Compound	Symmetry	Functional	Mean atomic volume [Å^3/atom]	measured
BaTa3GaN	Cmcm	DFT-r2SCAN	21.3	-
Na3Y2TiSe6	P-3m1	DFT-r2SCAN	24.3	-
hexagonal Mn5Si3	P63/mcm	DFT-r2SCAN	12.7	volume 12.44 Å³/atom (diffraction)
O2Ti	C2/c	SCAN	16.0	O2Ti (P42/mnm): volume 10.38 Å³/atom (diffraction)